Crystal & Symmetry & Case & Functional & Remark & Result & measured \\
\hline
AlMn$_{3}$C & No. 221 & at 10 GPa & DFT (PBEsol) & - & electronic DOS in a window of about ±0.2 eV centered on the Fermi energy 0.712 states/eV per atom; spin polarization P close to the Fermi level -36.63 %; maximum atom-resolved spin moment 1.182 μ_B & AlMn3C (perovskite type, Pm-3m) at ambient pressure: ordered moment 1.25 μB (for Mn) \\
MoW$_{3}$ & No. 10 & - & DFT (PBE) & - & length of lattice vector a 2.760 Å; b-axis length 4.483 Å; unit cell dimension c 5.264 Å; volumetric mass density 16.77 g cm⁻³; avg. NN distance r$_{NN}$ 2.747 Å; cell angle beta (conventional cell) 100.1 degrees & - \\
InSc$_{6}$N$_{7}$ & No. 12 & - & MACE-MPA-0 (machine-learned potential) & - & cell volume per atom 11.7 Å^3/atom & - \\
Ga$_{2}$TeSe & No. 187 & - & PBE+D3(BJ) & doubtful: the gap is so narrow that the bands may be crossed or inverted & calculated lowest direct bandgap 0.110 eV & GaTe0.5Se0.5 (alloy, monoclinic, C2/m): band gap 1.8 eV (nanostructure, photoluminescence) \\
Ti$_{2}$LuScO$_{6}$ & No. 164 & +0.8% biaxial strain in the (10-10) plane & vdW-DF-C09 & - & calculated VBM–CBM gap 0.00 eV & - \\
NbPI & No. 187 & on the lattice of CrPI & DFT-LDA & - & electronic DOS in a window of about ±0.2 eV centered on the Fermi energy 0.900 states/eV per atom & - \\
TiHfO$_{4}$ & No. 47 & -2.4% uniaxial strain along [100] & DFT (PBEsol) & doubtful & effective mass of electrons 0.94 mₑ & - \\
In$_{2}$B$_{3}$N$_{5}$ & No. 42 & at 1.5 GPa & rev-vdW-DF2 & - & cell volume per atom 11.2 Å^3/atom & - \\
TaZrSi$_{2}$ & No. 26 & - & r2SCAN meta-GGA & - & cell volume per atom 16.3 Å^3/atom & - \\
InGa3Al2P6 & Cm & +0.8% biaxial strain in the (100) plane & DFT (PBE) & - & distance from Al to its farthest first-shell neighbor 2.423 Å; out-of-plane strain ε$_{⊥}$ for the (100) orientation -0.374 % & - \\
HfTi2VO8 & P2 & +0.8% biaxial strain in the (010) plane & HSE06 hybrid DFT & - & net magnetization 0.08 Bohr magnetons per atom & - \\
1T-PtSe2 & P-3m1 & -2% biaxial strain in the (0001) plane & MS2 & - & electronic DOS in a window of about ±0.2 eV centered on the Fermi energy 0.180 states/eV per atom; mean Fermi velocity ⟨v$_{F}$⟩ 4.290 10⁵ m/s & - \\
Zr$_{3}$HfO$_{8}$ & No. 38 & - & HSE06@PBE & - & calculated lowest direct bandgap 6.252 eV & - \\
B2 CoHf & No. 221 & - & DFT (PBEsol) & not the ground state & cell volume per atom 15.1 Å^3/atom & volume 15.84 Å³/atom (diffraction) \\
LuYSi$_{2}$O$_{7}$ & No. 5 & +1% uniaxial strain along [001] & DFT (PBEsol) & - & effective mass of electrons 0.48 mₑ & - \\
HfO2 & P42/nmc & -2% biaxial strain in the (001) plane & DFT (PBE) & - & cell volume per atom 10.9 Å^3/atom & unstrained HfO2 (P21/c): volume 11.53 Å³/atom (diffraction) \\